Computed values

Calculations on MnFe3Pd3Ni (Pmm2, No. 25) (P = 8 GPa) with r2SCAN yield a maximum first-shell Fe–neighbour separation r_max of 2.819 Å and a volume strain ε_V of -4.113 %.
Calculations on La2Pd4GeSb3 (P-4m2, No. 115) with SevenNet-0 (machine-learned potential) yield an elastic stiffness constant C44 of 20.10 GPa, a Poisson's ratio (Hill) of 0.415, a polycrystalline longitudinal sound velocity of 3.801 km s⁻¹, a polycrystalline shear wave velocity of 1.450 km s⁻¹ and a θ_D from elastic constants of 173.7 K.
With PET-MAD-S 1.6 (machine-learned potential), we obtain for IrCu3 (C2/m, No. 12) ((001) plane strained biaxially by +2%) a mean atomic volume of 12.5 Å3/atom.
Calculations on Mn3VRh4 (Im-3m, No. 229) with PBEsol yield a density of states N(E) averaged over approximately E_F ± 0.2 eV of 0.708 states/eV per atom, a spin polarization near the Fermi level of 39.96 %, a Hill-averaged shear modulus G_H of 86.86 GPa, a polycrystalline Young's modulus (Hill) of 229.1 GPa, a largest on-site spin moment of 3.567 μB and a Poisson's ratio (Hill) of 0.319.
With r2SCAN, we obtain for HfTiZr2Ta4Ge4 (P4mm, No. 99) (uniaxial strain ∥ [100]: +2%) a lattice parameter c of 14.66 Å, a density of 10.80 g/cm³, an average nearest-neighbor distance of 2.744 Å, a shortest bond length from Hf to its first coordination sphere of 2.797 Å, a maximum first-shell Hf–neighbour separation r_max of 2.798 Å and an average strain perpendicular to the loading direction of -0.818 %.
With PBEsol, we obtain for RbGeTe2 (I4/mcm, No. 140) (lattice fixed to that of RbSnTe2) a calculated electronic band gap of 0.00 eV.
With rVV10, we obtain for SnAt2 (R-3m, No. 166) (lattice fixed to that of PbAt2) a m_e* of 0.19 m₀.
With HSE06@PBE, we obtain for PbCdTe2 (P3m1, No. 156) a calculated smallest valence-to-conduction band gap at the same k-point of 1.925 eV.
Calculations on Pd2Pb (P63/mmc) with r2SCAN-L yield a density of states N(E) averaged over approximately E_F ± 0.2 eV of 0.523 states/eV per atom.
Calculations on C10H10Cl6IN2P (C2/m) with rVV10 yield a formation energy of -0.26 eV atom⁻¹.
With LAK, we obtain for PbSiC2 (Pmm2, No. 25) a density of states N(E) averaged over approximately E_F ± 0.2 eV of 0.297 states/eV per atom.
Calculations on Ag3TeS3F (R3m, No. 160) with PBEsol+D3 yield a mean atomic volume of 21.7 Å3/atom.
With PET-OMat-S (machine-learned potential), we obtain for V2TiZr2N5 (R3m, No. 160) (uniaxial strain ∥ [0001]: +0.75%) a strain energy E_s of 0.459 meV atom⁻¹ and a uniaxial stress (tension positive) of 1.925 GPa.
With r2SCAN, we obtain for Ni3Al5 (C2/m) (-1.5% biaxial strain in the (001) plane) a density of states N(E) averaged over approximately E_F ± 0.2 eV of 0.303 states/eV per atom, a strain energy E_s of 3.704 meV atom⁻¹ and an average in-plane stress (tensile positive) of -3.007 GPa.
With MACE-MPA-0+D3(BJ) (machine-learned potential), we obtain for SeO2 (Pmc21) a mean atomic volume of 14.8 Å3/atom. In the lab, SeO2 (P42/mbc) shows a volume of 14.58 Å³/atom (139 K, diffraction).
With r2SCAN, we obtain for NaBH4 (Cmcm, No. 63) a calculated electronic band gap of 7.24 eV.
Calculations on MgZnTiO4 (Cm, No. 8) with MACE-MPA-0+D3(BJ) (machine-learned potential) yield a frequency of the lowest Γ-point optical mode (negative values denote imaginary frequencies) of -177.9 cm⁻¹.
Calculations on AgCuIn (P-6m2, No. 187) with r2SCAN+rVV10 (remark: doubtful: it includes the strain energy of another functional's geometry) yield a formation energy of 0.07 eV atom⁻¹.
Calculations on CoPd2Zn (P4mm, No. 99) ((001) plane strained biaxially by +1.5%) with HSE06 yield a calculated electronic band gap of 0.00 eV.
With LDA, we obtain for a sheet of TiSSe (remark: without LO-TO splitting) a top zone-centre optical mode of 376 cm⁻¹.
Calculations on P2S2Se (R-3m, No. 166) with HSE06+D3(BJ) yield a mean atomic volume of 17.7 Å3/atom.
Calculations on Ta4FeP (P4/mcc) (-2.4% biaxial strain in the (001) plane) with PBEsol yield a mean atomic volume of 14.9 Å3/atom.
With r2SCAN, we obtain for BaMnAs2O8 (C2/m) a magnetic moment of 0.25 μ_B/atom.
With PET-OMat-S (machine-learned potential), we obtain for TiFeCoIn (F-43m) a mean atomic volume of 13.9 Å3/atom.